DFT results

crystal & space group & system & method & result & lab value \\
\hline
WCr3N4 & P-6m2 & - & MACE-MPA-0 (machine-learned potential) & bulk modulus K 280 GPa & - \\
TaW2CN2 & P3m1 & - & PET-OMat-S (machine-learned potential) & bulk modulus K 350 GPa & - \\
TaO2F & P42/mmc & (100) in-plane biaxial strain of -2.4%, no out-of-plane cell relaxation & HSE06@PBE & calculated direct band gap 4.487 eV & unstrained TaO2F (perovskite-type with empty A site, Pm-3m): band gap = 4.1 eV (powder, diffuse reflectance) \\
RbCdSb & P4/nmm & ε_biax = +1.2% in the (001) plane & PBEsol & mean atomic volume 33.4 Å3/atom & - \\